Computed values

PET-OMat-S (machine-learned potential) predicts that As1 Ga1 In1 N1 (R3m) has a volume per atom of 19.5 Å³ per atom.

PBEsol predicts that ZrNbCN (P3m1) has a softest optical mode frequency at q = 0 (negative if unstable) of 191.2 cm-1, a phonon-limited basal-plane resistivity at room temperature of 27.92 μΩ-cm, a 300 K lattice-scattering resistivity along c of 13.39 μΩ-cm, a λ of 0.276 and an electron mean free path at room temperature of 12.28 nm.

PBE gives Al2 Ta1 Ti1 (Pmmm) an average DOS within approximately ±0.2 eV of the Fermi level of 0.640 states/eV per atom, an average Fermi velocity of 4.161 10⁵ m/s, a Drude ħω_p (rms average over x, y and z) of 5.125 eV and a ⟨ρλ⟩ (orientational average) of 10.02 10⁻¹⁶ Ω m².

PW91 gives C1 N1 Na1 O1 (R3m) (at 7.5 GPa) a volume per atom of 12.1 Å³ per atom. Experimentally, C1 N1 Na1 O1 (R3m) at ambient pressure has a volume of 13.93 Å³/atom (diffraction).

PET-OMat-S (machine-learned potential) gives antifluorite sodium telluride (uniaxial strain ∥ [001]: -3%) a volume per atom of 32.4 Å³ per atom. When unstrained Na2Te (Fm-3m) is measured, the volume is 32.42 Å³/atom (diffraction).

LDA predicts that cristobalite-type boron phosphate has a volume per atom of 10.3 Å³ per atom. Experimentally, it has a volume of 10.38 Å³/atom (diffraction).

PBEsol predicts that cubic strontium fluoride has a lattice parameter along the a axis of 5.768 Å, a mass density of 4.349 g cm⁻³, a ⟨d_NN⟩ of 2.497 Å, a shortest Sr–neighbor distance in the first coordination shell of 2.497 Å and a largest Sr–ligand distance in the first coordination shell of 2.497 Å. Measurements on it find a = 5.781 Å (fluorite) and a density of 4.24 g/cm³ (fluorite).

r2SCAN predicts that Cu2 La1 (P6/mmm) has a volume per atom of 20.6 Å³ per atom. Experiment gives Cu2 La1 (P6/mmm) a volume of 20.81 Å³/atom (diffraction).